Simulation summary

When Ge2Rh2Y(100) surface in I4/mmm (8.2 Å slab) is calculated with rev-vdW-DF2, the DOS near EF (about ±0.2 eV) is 0.560 states/eV per atom. When Si(Sb) in Al3As2Sb in P3m1 (1 out of 4) is calculated with RPBE (remark: doubtful: it includes the strain energy of another functional's geometry), the substitutional energy is 0.8 eV. When the (11-20) surface of MoRuN2 in P63/mmc (4.3 Å film) is calculated with PW91, the DOS near EF (about ±0.2 eV) is 0.805 states/eV per atom. We ran MS2 on an ultrathin sheet of 2H-SSeW (layer number N = 1) (remark: doubtful) and found that its ionisation energy is 5.2 eV. We ran HSE06@PBE on the (11-20) surface of Mg2ZnSTe2 in P3m1 (4.3 Å film) and found that its calculated Eg^dir is 3.343 eV. When Al(Ga)^0 in AlAsGaSb in R3m (28-atom cell, chemical potentials of the pure elements) is calculated with LDA (remark: doubtful: it includes the strain energy of another functional's geometry), the E_form is -0.1 eV. We ran HSE06@PBE on the (111) surface of Cs2PtI6 in Fm-3m (6.5 Å film) and found that its calculated Eg^dir is 1.835 eV. When bulk Cs2PtI6 (Fm-3m) is measured, the optical gap is 1.3 eV (powder, UV-vis-NIR with integrating sphere). When a sheet of B2CSe in R3m (2 layers) is calculated with HSE06@PBE (remark: doubtful), the electron affinity is 2.9 eV. When the (001) surface of lead iodide (PbI2) in P4_2/mnm (11.8 Å slab) is calculated with LDA, the calculated Eg^dir is 1.853 eV. Experiment gives bulk PbI2 (P-3m1) a band gap of 2.3 eV. When AlMnY(100) surface in P4/nmm (6.3 Å slab) is calculated with PBEsol, the total magnetic moment per atom is 0.7 μ_B/atom. When Al2PSb in P3m1 is calculated with PBE+D3(BJ) (remark: doubtful: it includes the strain energy of another functional's geometry), the E_f is -0.2 eV atom⁻¹. When Tl3AsSeS2 in Cm is calculated with PBEsol, the bulk elastic modulus is 25 GPa. We ran PET-OMat-S (machine-learned potential) on the (100) surface of Ga4AlP4As in Imm2 (3.9 Å film) and found that its surface formation energy is 0.6 J/m^2. We ran PBEsol on Pd(Ru) in NiRuSi4 in P4/mmm (1 out of 4) and found that its lattice parameter a is 3.866 Å, its unit-cell parameter c is 5.618 Å, its average distance from the dopant site to its 8 nearest neighbors is 2.475 Å and its volume change per atom is 0.809 %. We ran LDA on the (001) surface of Ga2Ge2O7 in C2/c (9.3 Å film) and found that its electron affinity is 5.0 eV. We ran PBEsol on the (100) surface of Ni2GaSb in Pmn21 (3.6 Å film) and found that its mean nearest-neighbor separation is 2.388 Å, its height difference between the highest and lowest nuclei in the film is 2.979 Å and its min. internuclear distance is 2.353 Å. When an ultrathin sheet of hafnium nitride iodide (HfNI) in R-3m (layer number N = 1) is calculated with PBE+D3(BJ), the hole conductivity effective mass (directional harmonic mean) is 0.435 m_e. When Cl5K3Na2(100) surface in Immm (6.2 Å slab) is calculated with PBEsol, the mean nearest-neighbor separation is 2.864 Å, the height difference between the highest and lowest nuclei in the film is 4.393 Å and the min. internuclear distance is 2.651 Å. We ran rev-vdW-DF2 on a sheet of orpiment (As2S3) in P21/c (2 layers) and found that its electron affinity is 4.2 eV. We ran PBE+U on R-manganese dioxide(100) surface (4.5 Å slab) (remark: not the ground state) and found that its total magnetic moment per atom is 1.0 μ_B/atom. When Mg3NP in Pnma is calculated with PBE, the hole conductivity effective mass (directional harmonic mean) is 0.294 m_e, the modulus of rigidity (Hill average) is 68.18 GPa and the modulus of elasticity (Hill average) is 163.1 GPa. When Al(Ge) in germanium (Ge) in P-3m1 (1 out of 36) is calculated with LDA, the calculated HOMO-LUMO gap is 0.000 eV. We ran LDA on Pt(Pd) in NiPdSi in P-62m (dopant: Pt, 16.7%) and found that its DOS near EF (about ±0.4 eV) is 0.231 states/eV per atom. When AsIn5P4 in Imm2 is calculated with PBE0@PBE, the calculated Eg^dir is 1.402 eV. When a (100) slab of NbO4Ti (t_film ≈ 10 Å, surface ∥ parent {110}_tet, Se replacing the outermost O) is calculated with PBEsol+U, the DOS near EF (about ±0.2 eV) is 0.323 states/eV per atom, the spin polarisation of the electronic states near the Fermi level is -2.89 % and the maximum local spin moment is 0.919 μ_B. When S(Ge)^0 (next to 2 S and 1 Te) in Ge2STe in Cm (36-atom cell, chemical potentials of the pure elements) is calculated with RPBE (remark: doubtful: it includes the strain energy of another functional's geometry), the E_form is 1.1 eV. When Mo2RuIrO8 in P2/m is calculated with PBEsol, the E_f is -1.5 eV atom⁻¹. When GeC7 in P-43m is calculated with PET-OMat-S (machine-learned potential), the E_f is 0.7 eV atom⁻¹. We ran PBE on IrPd(11-20) surface in R-3m (8.2 Å slab) and found that its work function is 4.7 eV. When L1₁-ordered CuPt(10-10) surface (4.7 Å slab) is calculated with PBE, the surface formation energy is 1.8 J/m^2. We ran r2SCAN on Sb(Te) (site 2 of 3) in Be2Se2Te3Zn3 in Cm (1 out of 9) (remark: doubtful: the moment doesn't fit the electron count, so bands are partly filled on this k-mesh) and found that its net magnetic moment of the simulation cell (spin only) is 0.556 μ_B and its maximum local spin moment is 0.077 μ_B. We ran r2SCAN on CdMgO4Zn2(010) surface in Amm2 (11.8 Å slab) and found that its work function is 5.4 eV.